{"formula": "SrCu2O2", "sg": "I41/amd", "case": "+1% uniaxial strain along [001]", "xc": "PBEsol+D3", "energy relative to the unstrained cell [meV/atom]": 0.715, "uniaxial stress, positive in tension [GPa]": 1.614}
{"formula": "Ti2TaCu6", "sg": "P6/mmm, no. 191", "xc": "LDA (VWN)", "density of states within about 0.2 eV of the Fermi level [states/eV per atom]": 0.516}
{"formula": "Cu2Sc2STe3", "sg": "C2", "xc": "HSE06", "volume [Å³ per atom]": 23.5}
{"formula": "TiAuIn", "sg": "F-43m", "xc": "LDA", "elastic constant C44 [GPa]": 60.17, "Poisson's ratio (Hill average)": 0.334, "longitudinal speed of sound in a polycrystal [km/s]": 4.418, "transverse speed of sound in a polycrystal [km/s]": 2.204, "elastic Debye temperature [K]": 272.3}
{"formula": "TiReSi", "sg": "P-62m", "xc": "LDA", "volume [Å³ per atom]": 13.9}
{"formula": "Zn4SSe3", "sg": "P3m1, no. 156", "case": "-1.5% (0001) biaxial strain, out-of-plane dimension fixed", "xc": "r2SCAN", "static dielectric constant": 8.8}
{"formula": "CoAgSn2", "sg": "P-3m1, no. 164", "xc": "r²SCAN+rVV10", "volume [Å³ per atom]": 19.3}
{"formula": "InAl5AsSb5", "sg": "P3m1, no. 156", "case": "P = 3 GPa", "xc": "B1WC", "volume [Å³ per atom]": 27.3}
{"formula": "CsLi2CeCl6", "sg": "R-3, no. 148", "xc": "HSE06", "magnetic moment [μB per atom]": 0.10}
{"formula": "Ta6As5P", "sg": "P-62m, no. 189", "xc": "r2SCAN", "remark": "without LO-TO splitting", "highest zone-center phonon [cm⁻¹]": 354}
{"formula": "KNaCdO2", "sg": "C2/m, no. 12", "case": "fixed RbNaCdO2 cell", "xc": "HSE06", "lowest optical phonon at the zone centre (negative if imaginary) [cm⁻¹]": 43.65}
{"formula": "TiZrGeSe6", "sg": "R3, no. 146", "xc": "r2SCAN", "remark": "doubtful: it includes the strain energy of another functional's geometry", "formation energy [eV per atom]": -0.94}
{"formula": "tetragonal LaVO4", "sg": "I41/amd", "xc": "HSE03", "calculated smallest direct gap [eV]": 4.289}
{"formula": "fct CoPt", "case": "uniaxial strain ∥ [001]: -1%", "xc": "PBEsol", "volume [Å³ per atom]": 12.9, "lab value": "unstrained CoPt (P4/mmm): volume 13.34 Å³/atom (diffraction)"}
{"formula": "Ca3SiO", "sg": "Imma, no. 74", "xc": "PBEsol", "density [g/cm³]": 2.685, "mean distance to the nearest neighbour [Å]": 2.487, "lattice constant a [Å]": 6.592, "lattice constant b [Å]": 9.322, "lattice constant c [Å]": 6.615, "mean distance from the Ca site to its 2 nearest neighbours [Å]": 2.342, "lab value": "a = 6.668, b = 9.43, c = 6.668 Å (single crystal, 295 K, single-crystal XRD, on the paper's own axes)"}
{"formula": "MgAu2SiTe4", "sg": "I-42m, no. 121", "xc": "optB88-vdW", "remark": "without LO-TO splitting", "highest zone-center phonon [cm⁻¹]": 324}